{"compound": "Bi2O2Se (bismuth oxyselenide)", "space_group": "C2/c, no. 15", "method": "r2SCAN", "formation energy [eV/atom]": -0.94, "experiment": "Bi2O2Se (I4/mmm): formation enthalpy -437.7 kJ/mol (298 K, temperature dependence of measured decomposition pressure)"}